Computed values

MACE-MPA-0 (machine-learned potential) run on trigonal C3 Sn2 Ti1 [#156] (remark: without LO-TO splitting) finished: highest-frequency Γ mode without LO–TO splitting = 969 cm-1
DFT (r2SCAN) run on defect chalcopyrite ZnIn2Se4, +2.25% equibiaxial strain in (001), other strain components zero (remark: without LO-TO splitting) finished: highest-frequency Γ mode without LO–TO splitting = 203 cm-1
PET-MAD-S 1.6 (machine-learned potential) run on monoclinic ordered Sn0.25Ge0.75S [#12] finished: shear modulus (VRH average) = 31.29 GPa, E_VRH = 76.15 GPa, ν (Hill average) = 0.217, aggregate compressional wave velocity V_P = 4.389 km/s, transverse sound velocity v_t of the polycrystalline aggregate = 2.639 km/s, θ_D from elastic constants = 312.6 K
SevenNet-0 (machine-learned potential) run on monoclinic ordered Sn0.25Ge0.25Si0.5O2 [#10], +3% uniaxial deformation along [010] finished: E(ε) − E(0) = 9.305 meV atom⁻¹, uniaxial stress (tension positive) = 10.05 GPa
DFT (PBE) run on tetragonal H1 Li4 P1 [#88] finished: min. optical phonon freq. at Γ (imag. as negative) = 107.5 cm-1, ε_∞ (isotropic average) = 6.437, n_avg (long-wavelength limit, mean over directions) = 2.537
PBE0@PBE run on tetragonal Cd1 Mg2 O4 Sn1 [#99] finished: theoretical minimum direct energy gap = 2.847 eV
HSEsol run on BiIn2SbTe6, sheet, +2% uniaxial strain along a shortest lattice vector (remark: doubtful: the step to a band edge, which was taken from another method's bands, may not hold here) finished: theoretical band gap = 0.30 eV
DFT-LDA run on orthorhombic Mo1 P1 [#62] finished: ΔE_f = -0.70 eV atom⁻¹
DFT (PBE) run on tetragonal La1 Na1 O6 Ru2 [#121], +0.8% equibiaxial strain in (001) finished: maximum atom-resolved spin moment = 1.053 Bohr magnetons, E(ε) − E(0) = 1.272 meV atom⁻¹, average in-plane stress (tensile positive) = 2.213 GPa
DFT (PBE) run on zinc blende ZnS, under 6 GPa pressure finished: static dielectric constant κ = 8.5; vs expt.: ZnS (F-43m) at ambient pressure: static permittivity = 8.9 (300 K, oscillator fit to infrared reflectivity)
DFT (r2SCAN) run on trigonal La1 O6 Sc2 Y1 [#164], -0.5% equibiaxial strain in (0001) finished: a = 3.647 angstrom, unit cell dimension c = 12.38 angstrom, volumetric mass density = 4.817 g/cc, nearest-neighbor distance averaged over all atoms = 2.118 angstrom, minimum first-shell distance around Y = 2.315 angstrom, maximum first-shell bond length around yttrium = 2.315 angstrom
SevenNet-0 (machine-learned potential) run on orthorhombic Co5 Ir3 [#42], -3.6% equibiaxial strain in (100), other strain components zero finished: E(ε) − E(0) = 57.59 meV atom⁻¹, average in-plane stress (tensile positive) = -23.81 GPa
LDA (VWN) run on hexagonal Al1 Co4 Si1 [#187] finished: mean density of states in a window of roughly ±0.2 eV centred on E_F = 1.425 states/eV per atom, maximum atom-resolved spin moment = 0.000 Bohr magnetons
MACE-MPA-0 (machine-learned potential) run on rhombohedral ordered PbHf0.5Zr0.5O3 [#160], -0.5% uniaxial deformation along [11-20] finished: E(ε) − E(0) = 0.206 meV atom⁻¹, uniaxial stress (tension positive) = -0.886 GPa
RPBE run on trigonal In1 N3 Sc1 Y1 [#164] finished: theoretical band gap = 0.67 eV
revPBE run on Pt1 Se2, two-dimensional (2D) nanosheet finished: EA = 4.36 eV
HSE06@PBE run on trigonal ordered Cd0.5Zn0.5Te [#156], under 3 GPa pressure finished: theoretical minimum direct energy gap = 1.769 eV
PBEsol+D3(BJ) run on monoclinic ordered Ge1.5Si1.5N4 [#6], +0.5% uniaxial deformation along [001] finished: theoretical band gap = 3.07 eV
DFT (PBEsol) run on VNbO4 [Pc], -0.8% biaxial strain in the (001) plane finished: mean density of states in a window of roughly ±0.4 eV centred on E_F = 0.408 states/eV per atom, spin polarization near the Fermi level = 69.47 %, maximum atom-resolved spin moment = 1.616 Bohr magnetons, E(ε) − E(0) = 1.809 meV atom⁻¹, average in-plane stress (tensile positive) = -2.942 GPa
r2SCAN+rVV10 run on tetragonal Cu1 O4 Sn3 [#99], under 3 GPa pressure finished: volume per atom = 15.2 Å³/atom
DFT (PBEsol) run on TaNbRu2 [P4/mmm], +2.25% biaxial strain in the (001) plane, other dimensions held finished: mean density of states in a window of roughly ±0.2 eV centred on E_F = 0.941 states/eV per atom, average in-plane stress (tensile positive) = 11.49 GPa
DFT (PBE) run on hexagonal C1 Hf3 N2 [#182], +2.4% equibiaxial strain in (0001) finished: mean density of states in a window of roughly ±0.4 eV centred on E_F = 0.295 states/eV per atom
HSE06@PBE run on cubic Bi4 Mg3 Y2 [#215] finished: theoretical band gap = 1.41 eV
DFT (PBEsol) run on orthorhombic Ba1 O6 Pb1 Ti2 [#38], +0.8% uniaxial deformation along [001] finished: volume per atom = 12.7 Å³/atom